Computed values

Crystal	Symmetry	System	experiment	Method	Remark	Result
ZrTiNiSi3	Amm2	(010) surface, 7.4 Å film	-	r2SCAN	-	average DOS within approximately ±0.2 eV of the Fermi level 0.640 states/eV per atom
YNbO$_{4}$ (yttrium niobate)	No. 119	-	YNbO4 (C2/c): volume 12.22 Å³/atom (diffraction)	PBEsol	-	atomic volume 15 A^3/atom
W2MoGe2Si4	Fmm2	(100) surface, 4.6 Å film	-	r2SCAN	-	E$_{surf}$ 2.0 J/m^2
Hf5 N8 Nb3	No. 10	neutral niobium-site vacancy (site 1 of 2), 32-atom simulation cell	-	revPBE	-	average DOS within approximately ±0.4 eV of the Fermi level 0.264 states/eV per atom
Fe1 Mn1(110) surface	No. 221	5.9 Å thin film	-	PBEsol	-	E$_{surf}$ 3.1 J/m^2
Ga2PAs	P3m1	(11-20) surface, 7.8 Å film	-	PBE	-	ionization potential 5.4 eV
C1 Nb1 Ta1	No. 10	biaxially strained by +1% in the (001) plane ({10-10} in parent hexagonal indices)	-	PBEsol	-	average DOS within approximately ±0.4 eV of the Fermi level 0.388 states/eV per atom
TaS$_{2}$ (tantalum disulfide)	No. 166	freestanding sheet, number of layers: 1	-	rSCAN	doubtful: it includes the strain energy of another functional's geometry	energy of cleavage 0.0 J/m^2
Cd3 Cl4 F2	No. 139	-	-	PBE	-	density 3.363 g/cm³; mean nearest-neighbour (NN) spacing 2.362 Å; a-axis lattice constant 7.724 Å; c 8.558 Å; average distance between Cl and its 3 nearest neighbours 2.672 Å
SnSi4C5	P3m1	neutral Si vacancy (site 1 of 4), 30-atom cell	-	PBEsol	doubtful: the moment doesn't fit the electron count, so bands are partly filled on this k-mesh	net μ$_{spin}$ per cell 1.129 μB; maximum local spin moment 0.245 μB
alpha-silver gallium oxide(10$\bar{1}$0) surface	No. 166	3.5 Å thin film	-	r2SCAN	-	E$_{vac}$ − E$_{F}$ 6.0 eV
Al2 In3 N6 Sc1	No. 156	neutral indium-site vacancy (site 2 of 3), 36-atom simulation cell	-	PBEsol	-	average outward displacement of the defect's nearest neighbors 0.098 Å; max. displacement of host atoms 0.161 Å
GaAl5Sb3As3	Pm	-	-	SevenNet-l3i5 (machine-learned potential)	-	formation energy per atom -0.3 eV atom⁻¹
Ir1 Mo3	No. 131	tantalum incorporated on the molybdenum sublattice (site 2 of 2), biaxial ε$_{∥}$ = -1.2% on (001), doping level 1/24	-	PBEsol	-	average DOS within approximately ±0.4 eV of the Fermi level 1.033 states/eV per atom
Co12 Ir3 Pd1	No. 187	-	-	r2SCAN	-	net spin moment 1.5 μ_B/atom
Ge2 Hf1 O8 Zr1	No. 5	-	-	LDA	-	calculated widest band gap in the vicinity of the Fermi level 3.975 eV; calculated E$_{gap}$ (HOMO-LUMO) 3.975 eV
Co1 Ru1 Si2(001) surface	No. 4	9.1 Å thin film	-	SevenNet-l3i5 (machine-learned potential)	-	E$_{surf}$ 1.6 J/m^2
C3 Hf4 N1(11$\bar{2}$0) surface	No. 166	8.1 Å thin film	-	PBEsol	-	E$_{surf}$ 3.7 J/m^2
Li$_{3}$As (lithium arsenide)	No. 221	(111) face, 9.1 Å thin film	-	PBEsol	-	mean nearest-neighbour (NN) spacing 2.691 Å; film thickness (nucleus to nucleus) 6.756 Å; closest atom–atom distance 2.682 Å
Bi1 Se1 Te1 Tl1(11$\bar{2}$0) surface	No. 160	4.4 Å thin film	-	PBEsol	-	ionization potential 4.8 eV
anatase HfO2	I41/amd	-	HfO2 (P21/c): volume 11.53 Å³/atom (diffraction)	PBE	-	atomic volume 14 A^3/atom
3C-SiC	F-43m	(110) surface, 9.3 Å film, hydrogen-capped	-	LDA	-	ionization potential 5.2 eV
Al1 Ga1 Li2 O4(010) surface	No. 12	7.1 Å thin film	-	r2SCAN+rVV10	-	calculated lowest direct bandgap 3.179 eV
C2 Nb1 Ta1(11$\bar{2}$0) surface	No. 187	4.5 Å thin film	-	PET-MAD-S 1.6 (machine-learned potential)	-	E$_{surf}$ 3.0 J/m^2
rock-salt cesium chloride	No. 225	sulfur incorporated on the chlorine sublattice, substituted fraction x = 1/16	-	WC	doubtful: it includes the strain energy of another functional's geometry	substitutional energy 3.5 eV
3R-tungsten diselenide	-	-	WSe2 (2H, P63/mmc): band gap 1.2 eV (bulk, indirect)	AM05	-	calculated E$_{gap}$ 0.9 eV
In1 Se2 Ta1(11$\bar{2}$0) surface	No. 187	6.8 Å thin film	-	PBEsol	-	E$_{vac}$ − E$_{F}$ 4.4 eV
Al2 Ga2 In1 Sb5	No. 160	-	-	r2SCAN	-	hole effective mass m$_{h}$* harmonically averaged over directions 0.084 m_e
As4 Ga3 In1	No. 38	-	In0.25Ga0.75As (alloy, F-43m): band gap 1.18 eV (film, strained on GaAs, optical measurement)	PBE	-	calculated E$_{gap}$ 0.0 eV
cubic perovskite cesium cadmium bromide	No. 221	-	volume 30.28 Å³/atom (diffraction)	PET-OMat-S (machine-learned potential)	-	atomic volume 36 A^3/atom
N1 Nb1 Ta1	No. 156	neutral tantalum-site vacancy, 27-atom simulation cell	-	PBEsol	-	average DOS within approximately ±0.4 eV of the Fermi level 0.453 states/eV per atom
Al1 Co2 Nb1(110) surface	No. 123	7.8 Å thin film	-	r2SCAN	-	E$_{surf}$ 2.6 J/m^2